Simulation summary

formula	space group	system	experimental value	method	remark	work function [eV]
CoPtSi2	P21	(001) surface, 14.1 Å film	-	DFT-PBEsol	-	5.04
CoCuGeSi	Pmn21	(010) surface, 11.3 Å film	-	DFT (LDA)	-	4.99
WGeSi	I4mm	(110) surface, 6.9 Å film	-	DFT-PBEsol	-	4.43
fcc Ru	-	(111) surface, 10.9 Å thin film	Ru (hexagonal close packed, P63/mmc): work function 4.71 eV	DFT-PBEsol	-	5.08
Hf₃ZrTi₂N₆	C2/m	(100) surface, 14.1 Å thin film	-	DFT-r2SCAN	-	2.99
RhPt	R-3m	(11-20) surface, 8.2 Å film	-	DFT-PBEsol	-	5.17
Na2MgPb	P63/mmc	(10-10) surface, 13.4 Å film	-	TPSS	-	3.16
α-CaGe₂	-	(101̄0) surface, 10.4 Å thin film	-	DFT-PBEsol	-	3.61
HfSeTe	-	niobium atom occupying a hafnium lattice site in a sheet, dopant: Nb, 8.33%	-	DFT-PBE	doubtful	4.85
Au₃AgIn	P3m1	(112̄0) surface, 9.2 Å thin film	-	PBE+D3(BJ)	-	4.61
IrNiGaBi	Pmn2₁	(100) surface, 5.9 Å thin film	-	DFT-r2SCAN	-	4.55
alpha-Bi₂Pd	C2/m	(010) surface, 6.4 Å thin film	-	DFT-PBE	-	4.22
TiSi	Cmmm	(010) surface, 6.3 Å thin film	-	DFT-r2SCAN	-	3.55
2H-TaS2	P63/mmc	sheet, 3 layers	TaS2 (P63/mmc): work function 5.6 eV	DFT (LDA)	-	6.25
CoNiSi₂	Pmn2₁	(100) surface, 7.8 Å thin film	-	DFT (LDA)	-	4.69
Co₃Mn	Pm3̄m	(111) surface, 5.9 Å thin film	-	DFT-PBE	doubtful	4.83
NiCu	-	film, in (112̄0) orientation,, thickness ≈ 7 Å, indexed as {110} in the underlying cubic cell	-	DFT (LDA)	-	4.84
MnP-type NiSi	Pnma	(001) surface, 11.1 Å thin film	NiSi (Pnma): work function 4.84 eV (approximate value)	vdW-DF-cx	-	4.58
ThCr2Si2-type BaPd₂As₂	I4/mmm	(100) surface, 9.0 Å thin film	-	DFT-PBE	-	3.73
LaB6	Pm-3m	(110) surface, 5.8 Å film	work function 2.5 eV (single crystal, (110) face)	DFT-PBE	-	4.91
HfTi₂	P6̄m2	(112̄0) surface, 7.0 Å thin film	-	DFT-PBEsol	-	4.37
C	-	sheet	-	DFT-r2SCAN	doubtful	4.27
orthorhombic TiNiSi	-	(010) surface, 7.3 Å thin film	-	PW91	-	4.17
Ni2GeSi	Pmn21	(010) surface, 5.3 Å film	-	DFT-PBE	-	4.66